[MACE-MPA-0 (machine-learned potential)] GeSi2O6 (C2/c, #15): formation energy per atom = -2.57 eV per atom
[PET-MAD-S 1.6+D3(BJ) (machine-learned potential)] Ca6S5 (C2/m, #12): formation energy per atom = -2.29 eV per atom
[MS-B86bl] Sn2VTaSe8 (P-1, #2) (remark: doubtful: it includes the strain energy of another functional's geometry): formation energy per atom = -0.45 eV per atom
[r2SCAN+rVV10] WZrMn2O8 (Cmmm, #65) (remark: not the ground state): formation energy per atom = -2.57 eV per atom
[DFT-PBEsol] PuOBr (P4/nmm): formation energy per atom = -2.69 eV per atom; vs lab value: formation enthalpy -870.1 kJ/mol (298.15 K, NEA critical review)
[PET-OMAD-S (machine-learned potential)] BiZnCu (Cmcm, #63), sheet, 1 ML (remark: doubtful: it includes the strain energy of another functional's geometry): formation energy per atom = 0.03 eV per atom
[DFT-PBEsol] Al3Ga2AsSb4 (Cm, #8): formation energy per atom = -0.15 eV per atom
[DFT-HSE06] Sn2SiTe3S (Cm): formation energy per atom = -0.22 eV per atom
[DFT-PBEsol] Ni6YGe6 (P6/mmm, #191): formation energy per atom = -0.47 eV per atom
[DFT-r2SCAN] NiZn2MgO4 (Cmmm, #65): formation energy per atom = -1.79 eV per atom
[vdW-DF-C09] CaC12 (P6/mmm, #191): formation energy per atom = 0.07 eV per atom
[PET-MAD-S 1.6 (machine-learned potential)] Al2AgCuS3Te (P1, #1): formation energy per atom = -0.79 eV per atom
[DFT (LDA)] Ti6ZrHfN8 (Fmmm, #69) (remark: doubtful: it includes the strain energy of another functional's geometry): formation energy per atom = -2.14 eV per atom
[MS1] MoGeO4 (I41md, #109) (remark: doubtful: it includes the strain energy of another functional's geometry): formation energy per atom = -1.77 eV per atom
[OFR2] Ni4PdIrGe4Si2 (I4mm, #107): formation energy per atom = -0.18 eV per atom
[DFT-r2SCAN] Zn3CdO4 (I-42m, #121): formation energy per atom = -1.50 eV per atom
[DFT-PBEsol] RuMoV (P4/nmm, #129): formation energy per atom = -0.10 eV per atom
[PET-OMat-S (machine-learned potential)] Pt2TiZrSe6Te2 (Cm, #8) (remark: doubtful: it includes the strain energy of another functional's geometry): formation energy per atom = -0.77 eV per atom
[SCAN+rVV10] Pt2TaS3Se3 (Cm, #8), sheet, 1 ML (remark: doubtful: it includes the strain energy of another functional's geometry): formation energy per atom = -0.55 eV per atom
[DFT (LDA)] As4Te3S3 (Cm, #8) (remark: doubtful: it includes the strain energy of another functional's geometry): formation energy per atom = -0.08 eV per atom
[WC] CoCu3Se4 (P-43m, #215) (remark: doubtful: it includes the strain energy of another functional's geometry): formation energy per atom = -0.12 eV per atom
[r2SCAN+rVV10] Sn2Te3 (Pnma, #62), sheet, 1 ML: formation energy per atom = -0.08 eV per atom
[DFT-r2SCAN] Al3B2N4P (Imm2, #44): formation energy per atom = -0.96 eV per atom
[DFT-r2SCAN] CoFeMn2 (R3m, #160) (remark: doubtful): formation energy per atom = 0.12 eV per atom